First-principles data

Q: What does r2SCAN meta-GGA give for the (20-23) surface of MnGe (space group P63/mmc)?
A: The γ_surf is 1.26 J/m2.

Q: What does r2SCAN meta-GGA give for orthorhombic MnNiAs (space group Pnma)?
A: The bulk modulus K is 125 GPa.

Task: estimate the a Pourbaix diagram (r2SCAN, with tabulated energies of ions and oxides) result for Mg5Ta3N8 (space group R-3m).
Answer: fraction of atoms, not counting oxygen and hydrogen, that pass into solution or the gas phase at pH 0 and a potential of 0 V 81 %, volume of oxygen-bearing solid decomposition products relative to the original volume at 0 V and pH 0 0.8 and Pourbaix decomposition energy at pH 0 and 0 V 1.70 eV atom⁻¹

Task: estimate the r2SCAN+rVV10 result for tetragonal MgAl₂Se₄ (space group I4̄).
Answer: atomic volume 25.1 Å^3/atom

Q: What does r2SCAN meta-GGA give for the rhombohedral GdNi₃(0001) surface (space group R3̄m)?
A: The vacuum work function is 3.05 eV.

Task: estimate the r2SCAN meta-GGA result for orthorhombic Ba₂SrO₃ (space group Immm).
Answer: net magnetization 0.00 μB per atom

Q: What does r2SCAN+U give for the orthorhombic YMoO₃(010) surface (space group Pnma) (remark: may be polar)?
A: The γ_surf is 1.90 J/m2.

Task: estimate the r2SCAN+rVV10 result for In2BiSb (space group I-42d).
Answer: enthalpy of formation -0.12 eV atom⁻¹

Q: What does r2SCAN meta-GGA give for half-Heusler PrPdBi?
A: The mass per unit volume is 9.41 g/cm³ and the decomposition energy ΔEd (compound minus competing phases) is -118 meV/atom.

Q: What does r2SCAN meta-GGA give for the hexagonal ScPt₂B(112̄0) surface (space group P6₂22)?
A: The vacuum work function is 4.29 eV.

Q: What does r2SCAN meta-GGA give for rhombohedral Sc₂HfN₂ (space group R3̄m)?
A: The enthalpy of formation is -1.68 eV atom⁻¹.

Q: What does r2SCAN+rVV10 give for BeGeAsP (space group Cc)?
A: The bulk modulus K is 86 GPa.

Q: What does r2SCAN meta-GGA give for tetragonal Li₂MgSiSe₄ (space group I4̄)?
A: The atomic volume is 23.8 Å^3/atom.

Q: What does r2SCAN meta-GGA give for the orthorhombic Nb₂B₃(010) surface (space group Cmcm)?
A: The γ_surf is 3.08 J/m2.

Q: What does r2SCAN+rVV10 give for hexagonal HfSe (space group P6̄m2)?
A: The enthalpy of formation is -1.38 eV atom⁻¹.

Q: What does r2SCAN+rVV10 give for the (13-3) surface of Cu2SiTe3 (space group Cc) (remark: may be polar)?
A: The γ_surf is 0.50 J/m2.

Q: What does r2SCAN+rVV10 give for tetragonal CuAu₂VTe₄ (space group P4̄2m)?
A: The shear elastic modulus is 17 GPa and the modulus of elasticity is 44 GPa.

Task: estimate the r2SCAN meta-GGA result for orthorhombic V₅Co (space group Cmmm).
Answer: net magnetization 0.04 μB per atom

Task: estimate the GW (G0W0@HSE06) result for Cd3BeS4 (space group I-42m).
Answer: computed band-gap energy 3.33 eV

Task: estimate the r2SCAN meta-GGA result for the hexagonal Ho₃CuGeS₇(101̄0) surface (space group P6₃) (remark: 4f levels left out).
Answer: ionization energy 5.84 eV

Task: estimate the DD-r2SCANH with spin-orbit coupling result for Cu2MgSnS4 (space group I-42m).
Answer: bandgap difference (lowest direct − fundamental, DD-r2SCANH) 0.00 eV

Task: estimate the r2SCAN meta-GGA result for K2Na2Gd4Nb2O13 (space group C2/c).
Answer: atomic volume 14.7 Å^3/atom
Measurements on K2Na2Gd4Nb2O13 (C2/c) find a volume of 14.74 Å³/atom (294 K, diffraction).

Q: What does r2SCAN meta-GGA give for the hexagonal LiFeAlH₆(0001) surface (space group P6₃) (NSP calculation) (remark: may be polar)?
A: The γ_surf is 0.70 J/m2.

Task: estimate the HSE06 hybrid DFT result for tetragonal Ag₂MnGeS₄ (space group I4̄).
Answer: computed direct band gap 2.34 eV, computed SOC-corrected band gap 2.33 eV, mass per unit volume 4.35 g/cm³ and decomposition energy ΔEd (compound minus competing phases) -9 meV/atom

Task: estimate the r2SCAN meta-GGA result for rhombohedral Rh₅AuGa₄ (space group R3̄m).
Answer: enthalpy of formation -0.58 eV atom⁻¹

Q: What does r2SCAN meta-GGA give for tetragonal BeAl₂SiN₄ (space group I4̄)?
A: The enthalpy of formation is -1.48 eV atom⁻¹.

Q: What does r2SCAN+rVV10 give for tetragonal HgBeSe₂ (space group I4̄2d)?
A: The mass per unit volume is 6.92 g/cm³, the decomposition energy ΔEd (compound minus competing phases) is 31 meV/atom and the cohesive energy (E_coh) is 3.08 eV atom⁻¹.

Task: estimate the r2SCAN meta-GGA result for monoclinic SrLaO₂(O₂) (space group Cm).
Answer: enthalpy of formation -2.53 eV atom⁻¹

Q: What does r2SCAN meta-GGA give for cubic HfTi₃N (space group Pm3̄m)?
A: The mass per unit volume is 7.41 g/cm³, the decomposition energy ΔEd (compound minus competing phases) is 134 meV/atom, the cohesive energy (E_coh) is 5.80 eV atom⁻¹ and the electronic density of states at the Fermi level N(EF) is 0.87 per eV per atom.

Task: estimate the r2SCAN meta-GGA result for orthorhombic TiCoSi (space group Pnma) (NSP calculation).
Answer: mass per unit volume 5.84 g/cm³, cohesive energy (E_coh) 5.45 eV atom⁻¹ and electronic density of states at the Fermi level N(EF) 0.784 per eV per atom

Task: estimate the r2SCAN meta-GGA result for triclinic Li₃CuB₃O₇ (space group P1̄).
Answer: bulk modulus K 62 GPa

Q: What does r2SCAN meta-GGA give for CrB-type manganese monoboride?
A: The bulk modulus K is 252 GPa.